How well do first-principles methods describe La5Sn3Br (P63/mcm)?

### Volume
| source | value | notes |
|---|---|---|
| r2SCAN meta-GGA | 31.95 Å³/atom | calculated |
| DFT (PBE) | 31.85 Å³/atom | calculated |
| expt. | 30.97 Å³/atom | diffraction |

### Lattice constant c
| source | value | notes |
|---|---|---|
| r2SCAN meta-GGA | 7.019 Å | calculated |
| expt. | 6.931 Å | - |

### Lattice constant a
| source | value | notes |
|---|---|---|
| r2SCAN meta-GGA | 9.72 Å | calculated |
| expt. | 9.637 Å | - |